Simulation summary

GaAlP2 (P3m1)
functional: SevenNet-l3i5+D3(BJ) (machine-learned potential)
bulk modulus: 87 GPa

GeHfSiW (Pmmm)
functional: DFT-PBE
bulk modulus: 159 GPa

CuAu-ordered In0.5Ga0.5P
functional: SevenNet-0 (machine-learned potential)
bulk modulus: 66 GPa

N2ScY (I41/amd)
functional: PET-OMat-S (machine-learned potential)
bulk modulus: 172 GPa

CdCsKSe2 (P-4m2), on the lattice of CsKMgSe2
functional: MACE-MPA-0 (machine-learned potential)
bulk modulus: 26 GPa

bcc Nb
functional: DFT-r2SCAN
bulk modulus: 174 GPa
measured: bulk modulus = 170 GPa (bcc)

N2ScTi (Pmmn)
functional: PET-MAD-S 1.6 (machine-learned potential)
bulk modulus: 238 GPa

AlGaO3 (R-3)
functional: SevenNet-l3i5 (machine-learned potential)
bulk modulus: 212 GPa

NbNi6V (C2/m)
functional: MACE-MPA-0 (machine-learned potential)
bulk modulus: 214 GPa

Na2O3Sn (Cmcm)
functional: DFT-PBEsol
bulk modulus: 60 GPa

TiTaMo2 (Fm-3m)
functional: EAM (force field)
bulk modulus: 204 GPa

ordered Si0.5Sn0.5 (Fm-3m)
functional: optB88-vdW
bulk modulus: 55 GPa

KMn2O3Rb (R-3m)
functional: CHGNet 0.3.0 (machine-learned potential)
remark: not the ground state
bulk modulus: 13 GPa

Al2InO6Sc (R3)
functional: MACE-MPA-0 (machine-learned potential)
bulk modulus: 170 GPa

Hg2Be2S3Se (P3m1)
functional: SevenNet-l3i5 (machine-learned potential)
bulk modulus: 60 GPa

HfTi7N8 (P2/m)
functional: PET-OMAD-S (machine-learned potential)
bulk modulus: 263 GPa

LiAgH2 (I41/amd)
functional: PET-MAD-S 1.6 (machine-learned potential)
remark: doubtful: it relaxed to a cell whose proportions differ from the given one's by over 8%
bulk modulus: 48 GPa

CNTaTi (P4/mmm)
functional: DFT-PBE
bulk modulus: 299 GPa

B1 ClLi
functional: DFT-PBEsol
bulk modulus: 35 GPa
measured: bulk modulus = 29.68 GPa (NaCl structure, ultrasonic)

ordered Si0.5Ge0.5 (P-3m1)
functional: DFT-PBEsol
bulk modulus: 82 GPa

O8Ti3V (C2/m)
functional: MACE-MPA-0 (machine-learned potential)
bulk modulus: 198 GPa

alpha-SeSn
functional: DFT (LDA)
bulk modulus: 38 GPa
measured: bulk modulus = 31.1 GPa (alpha-SeSn, GeS type, orthorhombic Pnma, synchrotron powder XRD in DAC)

ordered RbAgSi0.5Ge0.5O3 (C2)
functional: MACE-MPA-0+D3(BJ) (machine-learned potential)
bulk modulus: 30 GPa

TaAs2 (I4/mmm)
functional: MACE-MPA-0 (machine-learned potential)
bulk modulus: 155 GPa

CuPt-ordered GaP0.5As0.5
functional: GFN1-xTB (tight binding)
bulk modulus: 63 GPa

BiO6Sr2Ta (Amm2)
functional: MACE-MPA-0 (machine-learned potential)
bulk modulus: 41 GPa

GeO2 (Pa-3)
functional: PET-OMAD-S (machine-learned potential)
bulk modulus: 259 GPa
measured: GeO2 (rutile, P42/mnm): bulk modulus = 258 GPa (K' fixed at 7)

ordered HgS0.75Se0.25 (P3m1)
functional: DFT-r2SCAN
bulk modulus: 56 GPa

CHf2N (P4/mmm)
functional: SevenNet-l3i5 (machine-learned potential)
bulk modulus: 259 GPa

AlO2Rb (Fd-3m)
functional: DFT-PBEsol
bulk modulus: 96 GPa

ordered Hf0.25Zr0.75O2 (C222)
functional: MACE-MPA-0 (machine-learned potential)
bulk modulus: 156 GPa

ordered In0.5Ga0.5N (P4/mmm)
functional: DFT-PBE
bulk modulus: 169 GPa